Calculated properties

compound, space group, case, measured, method, remark, result
Mg3NiRhO6, R-3c, -, -, PBE+U, -, maximum local spin moment 1.750 μ_B
rutile MnO2, -, -, ordered moment = 2.34 μB (for Mn), r²SCAN, -, maximum local spin moment 2.397 μ_B
BiI3-type FeCl3, -, [11-20] axis strained uniaxially by +3%, "unstrained FeCl3 (R-3): ordered moment = 4.3 μB (for Fe, 4.2 K, neutron diffraction)", HSEsol, not the ground state, maximum local spin moment 4.106 μ_B
InCrO3, R3c, +1% biaxial strain in the (11-20) plane, "unstrained InCrO3 (Pnma): ordered moment = 2.5 μB (for Cr, 1.5 K, neutron powder diffraction)", PBE, -, maximum local spin moment 2.711 μ_B; elastic strain energy 1.702 meV/atom; half-trace of the in-plane stress tensor (compression negative) 2.606 GPa
Li2MgCr3O8, R-3m, -, -, PBE+U, -, maximum local spin moment 2.160 μ_B
Li2ZnCoF7, Imma, -, -, r²SCAN, -, maximum local spin moment 3.200 μ_B
SnRuSr2O6, I4/m, -, -, r²SCAN, not the ground state, maximum local spin moment 1.126 μ_B
TiCoLa2O6, P4/mmm, -, "TiCoLa2O6 (P21/c): ordered moment = 2.88 μB (for Co, 1.5 K, neutron powder diffraction)", RPBE, doubtful, maximum local spin moment 0.752 μ_B
Co2SrSi2O8, C2, -, -, r²SCAN, -, maximum local spin moment 3.020 μ_B
Mn2OS, P21/m, -2.4% biaxial strain in the (100) plane, -, PBEsol, -, maximum local spin moment 3.893 μ_B; half-trace of the in-plane stress tensor (compression negative) -4.546 GPa
spinel Cr2CdS4, Fd-3m, FM, "Cr2CdS4 (normal cubic spinel, Fd-3m): ordered moment = 3 μB (single crystal, for Cr, 2 K, SQUID magnetometry)", LDA, -, maximum local spin moment 2.797 μ_B
K2NiF4-type MnK2F4, -, -, "ordered moment = 4.5 μB (tetragonal, for Mn, neutron diffraction)", PBE+U, -, maximum local spin moment 4.651 μ_B
MnRbCsCl4, I4mm, FM, -, PBE0, -, maximum local spin moment 4.596 μ_B
Ru4Mn3CdO12, Im-3, -, -, PBE+U, -, maximum local spin moment 4.280 μ_B
Co2Zr9P4, P4/mbm, -, -, PBE, -, maximum local spin moment 0.010 μ_B
Cr3Co2Sr5O14, P1, -, -, r²SCAN, -, maximum local spin moment 3.050 μ_B
AlAg2Co, P3m1, -, -, LDA, doubtful, maximum local spin moment 1.162 μ_B
Cr2NiMnO6, R3, -, -, PBE+U, -, maximum local spin moment 3.450 μ_B
Mo3Zr2NbN6, P3m1, -, -, revPBE, doubtful, maximum local spin moment 0.526 μ_B
FeF2, P42/mnm, -, "ordered moment = 4 μB (for Fe, 23 K)", HSE06, not the ground state, maximum local spin moment 3.762 μ_B
Ni2Y2BaO7, I4/mmm, -, -, PBE+U, -, maximum local spin moment 1.430 μ_B
NiKAs3O9, P-6c2, -, -, PBE+U, -, maximum local spin moment 1.810 μ_B
ordered Sr0.5Ca0.5MnO3, P4/mmm, -, -, PBE, not the ground state, maximum local spin moment 2.620 μ_B
FeAgK2F6, Fm-3m, -, -, PBE, not the ground state, maximum local spin moment 4.094 μ_B
MnO, Pmc21, -, "MnO (Fm-3m): ordered moment = 4.61 μB (for Mn, at 2 K, by neutron diffraction, on a powder)", PBEsol, -, maximum local spin moment 3.940 μ_B
VRbCl3, P63/mmc, -, "ordered moment = 2.3 μB (for V, extrapolated to 0 K)", PBE, -, maximum local spin moment 2.606 μ_B
ilmenite-type NiMnO3, -, ε_biax = +0.8% in the (0001) plane, "unstrained NiMnO3 (R-3): ordered moment = 2.2 μB (for Mn, neutron diffraction)", PBEsol, -, maximum local spin moment 2.469 μ_B
Fe2SbTe, P-6m2, -0.8% uniaxial strain along [0001], -, HSE06, -, maximum local spin moment 2.525 μ_B
Au2Ni2MnSr, Pnma, -, -, PBE, -, maximum local spin moment 3.540 μ_B
Fe3CoP4O16, Pm, -, -, r²SCAN, -, maximum local spin moment 4.160 μ_B
Fe2CoO4, Fd-3m, ε_biax = -3% in the (001) plane, -, r²SCAN, -, maximum local spin moment 4.128 μ_B
Bi2MnTe4, -, ultrathin sheet, -, SCAN, -, maximum local spin moment 4.370 μ_B